| formula | symmetry | case | theory | calculated bandgap [eV] | lab value |
|---|---|---|---|---|---|
| (100) VReSi4 surface | C2/m | 11.5-Å-thick slab | GGA-PBE | 0.0 | - |
| 2H beta-GaSe | - | - | PBE+D3(BJ) | 0.8 | band gap = 2.0 eV |
| (11-20) K4ZnP2 surface | R-3m | 5.7-Å-thick slab | DFT-LDA | 0.6 | - |
| (100) Hg2MgSeTe2 surface | I-4m2 | 6.9-Å-thick slab | GGA-PBE | 0.9 | - |
| ordered NaTa0.5Nb0.5O3 | R3 | - | HSE06@PBE | 4.6 | - |
| (100) LaCu2Ge2 surface | I4/mmm | 4.2-Å-thick slab | rev-vdW-DF2 | 0.0 | - |
| YTaS6 | Pm | - | PBE+D3(BJ) | 0.0 | - |
| (11-20) PbCdSeTe surface | R3m | 8.7-Å-thick slab | HSE06@PBE | 2.3 | - |
| (100) SnSi2 surface | I4_1/amd | H-terminated 6.1 Å slab | HSEsol | 1.5 | - |
| AlTaO4 | Pbcn | - | PBE0@PBE | 6.0 | - |
| Lu2Zn17 | R-3m | - | RPBE+D3+U | 0.0 | - |
| GeSi2O6 | C222 | - | SCAN | 5.2 | - |
| SnBiSbSe4 | R3m | 2D slab, layer count 1 | DFT-LDA | 0.4 | - |
| (100) VW surface | Cmmm | 10.8-Å-thick slab | optB88-vdW | 0.0 | - |
| (010) WIrO4 surface | Cmmm | 13.5-Å-thick slab | GGA-PBE | 0.0 | - |
| In2AlAs2Sb | P3m1 | (11-20) surface, 8.7 Å film | HSE | 1.6 | - |